Calculated properties

zinc-blende CdTe [F-43m] was studied in Stillinger-Weber (force field), where its mean atomic volume equals 34.4 Å³/atom. In the lab, CdTe (F-43m) shows a volume of 34.01 Å³/atom (diffraction). W2Re [Fmmm] was studied in DFT (LDA), where its mean atomic volume equals 15.1 Å³/atom. HfNbCN [P3m1] was studied in SevenNet-l3i5 (machine-learned potential), where its mean atomic volume equals 11.7 Å³/atom. Within PET-OMat-S+D3(BJ) (machine-learned potential), InGaSSe [R3m] is found to have a mean atomic volume of 25.2 Å³/atom. Zn2HfGeO6 [R3] was studied in MACE-MPA-0+D3(BJ) (machine-learned potential), where its mean atomic volume equals 10.7 Å³/atom. Within DFT-PBEsol, TiGeO4 [Cmmm] is found to have a mean atomic volume of 9.9 Å³/atom. W2SSe3 [C2/m] was studied in PBE+D3(BJ), where its mean atomic volume equals 19.3 Å³/atom. Within MACE-MPA-0+D3(BJ) (machine-learned potential), SiGeO4 [P63mc] is found to have a mean atomic volume of 19.1 Å³/atom. MgHg2STe2 [P3m1] was studied in DFT-PBEsol, where its mean atomic volume equals 30.8 Å³/atom. MnTe2 [Fd-3m] was studied in DFT-PBE, where its mean atomic volume equals 27.1 Å³/atom. In experiments on MnTe2 (Pa-3), the volume is 27.89 Å³/atom (diffraction). Zn4S3Se [Amm2] was studied in DFT-PBEsol, where its mean atomic volume equals 20.0 Å³/atom. Within rev-vdW-DF2, ZnCuSn6O8 [I4mm] is found to have a mean atomic volume of 17.3 Å³/atom. LiInF4 [Cmmm] was studied in PET-MAD-S 1.6 (machine-learned potential), where its mean atomic volume equals 12.1 Å³/atom. Experimentally, LiInF4 (Pbcn) has a volume of 11.54 Å³/atom (diffraction). CoAu3Cu2Sn6 [P-3m1] was studied in DFT-PBEsol, where its mean atomic volume equals 20.0 Å³/atom. α-PbF2 [Pnma] was studied in DFT-PBEsol, where its mean atomic volume equals 15.7 Å³/atom. Measurements on it find a volume of 15.91 Å³/atom (diffraction). CuPt-ordered In2PAs was studied in GFN1-xTB (tight binding), where its mean atomic volume equals 27.2 Å³/atom. Within DFT-PBEsol, Co2AgCu [Cm] is found to have a mean atomic volume of 12.3 Å³/atom. Ta3C2N [R32] was studied in DFT-r2SCAN, where its mean atomic volume equals 11.2 Å³/atom. Within PBE+D3(BJ)-ATM, Ti2RuCN2 [Imm2] is found to have a mean atomic volume of 9.8 Å³/atom. Within DFT-PBE, MgPb [R-3m] is found to have a mean atomic volume of 26.9 Å³/atom. Within PET-OMat-S (machine-learned potential), Sn2In2Se5 [Cm] is found to have a mean atomic volume of 28.2 Å³/atom. Ba2ZnPBi [Ima2] was studied in DFT-PBE, where its mean atomic volume equals 33.7 Å³/atom. Within DFT-r2SCAN, cubic AlSb is found to have a mean atomic volume of 29.6 Å³/atom. Experimentally, it has a volume of 28.86 Å³/atom (diffraction). Within DFT-PBEsol, monoclinic HfO2 is found to have a mean atomic volume of 11.3 Å³/atom. When HfO2 (P21/c) is measured, the volume is 11.53 Å³/atom (diffraction). Al2GaB3N3P3 [P31m] was studied in CHGNet 0.3.0 (machine-learned potential), where its mean atomic volume equals 12.1 Å³/atom. AlInGa2S6 [R3] was studied in PBE+D3(BJ), where its mean atomic volume equals 18.8 Å³/atom. Rb4PdPtC4 [C2/m] was studied in DFT-PBE, where its mean atomic volume equals 27.5 Å³/atom. CaZn2Sb2 [P-3m1] was studied in PET-OMat-S (machine-learned potential), where its mean atomic volume equals 26.2 Å³/atom. When it is measured, the volume is 25.50 Å³/atom (diffraction). Zr4Co4BiSb3 [P-43m] was studied in DFT-PBEsol, where its mean atomic volume equals 18.5 Å³/atom. Within SevenNet-0 (machine-learned potential), In3PAsSb [Imm2] is found to have a mean atomic volume of 30.6 Å³/atom. LaTaO4 [I-4m2] was studied in MACE-MPA-0 (machine-learned potential), where its mean atomic volume equals 16.4 Å³/atom. In experiments on LaTaO4 (Cmc21), the volume is 13.70 Å³/atom (diffraction). Ca4Hf3ZrTe12 [P-1] was studied in DFT-PBEsol, where its mean atomic volume equals 29.7 Å³/atom.